Cd3ZnTe4 [Amm2], +3% uniaxial strain along [100], other dimensions held by r²SCAN+rVV10+SOC => energy difference ΔE with respect to the unstrained lattice 5.992 meV per atom, uniaxial stress (tension positive) 1.907 GPa
Hf3ZrSn2 [P-4m2] by PET-OMAD-S (machine-learned potential) (remark: without LO-TO splitting) => highest phonon wavenumber at q = 0 (without LO–TO splitting) 218 cm-1
ordered AgAlSeTe$_{0.5}$S$_{0.5}$ [P1, No. 1], under 6 GPa pressure by DFT (PBEsol) => cell volume per atom 22.0 Å^3/atom
AgCd2AlTe4 [I-42m], +1.5% biaxial strain in the (001) plane by r²SCAN+D3(BJ)-ATM => energy difference ΔE with respect to the unstrained lattice 1.836 meV per atom, mean in-plane stress σ$_∥$ (positive = tensile) 0.596 GPa
beryllium sulfide (BeS) [P$\bar{3}$m1, No. 164] by r²SCAN+rVV10 => calculated E$_g$ 4.01 eV [experimental value: BeS (F-43m): band gap = 5.5 eV]
magnesium metasilicate (MgSiO$_3$) [R32, No. 155], under 6 GPa pressure by DFT (PBEsol) => calculated smallest direct gap 5.579 eV [experimental value: MgSiO3 (enstatite, Pbca) at ambient pressure: band gap = 8.8 eV (300 K, normal-incidence specular reflectance)]
Ba$_2$RuAlO$_6$ [Fm$\bar{3}$m, No. 225] by r2SCAN meta-GGA (remark: not the ground state) => maximum local spin moment 1.689 μB
KCdSbBrF5 [P1] by DFT (PBEsol) => lowest ω$_{opt}$(Γ) (< 0 if imaginary) 46.36 cm-1, average ε$_∞$ 2.640, mean long-wavelength refractive index 1.625
GeSi9 [I-4] by DFT (PBEsol) => direction-averaged hole mass m$_h$ (harmonic mean) 0.208 m₀, shear modulus (VRH average) 60.84 GPa, E$_{Hill}$ 149.4 GPa, C$_{11}$ 162.7 GPa, C$_{12}$ 50.82 GPa
Tl$_2$BaSn$_2$Te$_4$ [C2/m, No. 12] by optB88-vdW => lowest ω$_{opt}$(Γ) (< 0 if imaginary) 26.24 cm-1
Rb$_2$CrF$_5$ [P4/mmm, No. 123], +4.5% equibiaxial strain in (001), other strain components zero by PBEsol+DMFT => calculated E$_g$ 4.24 eV
L12 zirconium trialuminide [Pm$\bar{3}$m, No. 221], under 3 GPa pressure by EAM (force field) => cell volume per atom 17.7 Å^3/atom [experimental value: ZrAl3 (I4/mmm) at ambient pressure: volume = 17.26 Å³/atom (diffraction)]